Sn₂SSe in Pmc2₁, orthorhombic by DFT (LDA) -> average volume per atom 24 Å^3/atom
4H-copper in P6₃/mmc, hexagonal by DFT (LDA) -> N(E) within ~0.4 eV of EF 0.284 states/eV per atom
Si₂CGe in P6₃mc, hexagonal, phosphorus dopant on a carbon site (PC), 1 in 8 by DFT-PBE -> N(E) within ~0.4 eV of EF 0.190 states/eV per atom
thortveitite-type magnesium pyroarsenate, (110) surface, 15.3 Å film by DFT-PBEsol -> electron affinity 4.4 eV
TiAl3-type TaGa₃ by PET-MAD-S 1.6 (machine-learned potential) -> formation enthalpy -0.2 eV/atom
BiSb₅Te₉ in Cm, monoclinic, sheet, 2 layers by rev-vdW-DF2 -> harmonic mean of the directional hole effective masses 0.210 m0
Cu₂TlSe₂ in I4/mmm, tetragonal by DFT-r2SCAN -> formation enthalpy -0.3 eV/atom [observed: formation enthalpy -118.6 kJ/mol (298 K, EMF of cells with a Cu+ solid electrolyte)]
CrFe4B2Si in I4/mcm by DFT-PBE -> calculated bandgap 0.0 eV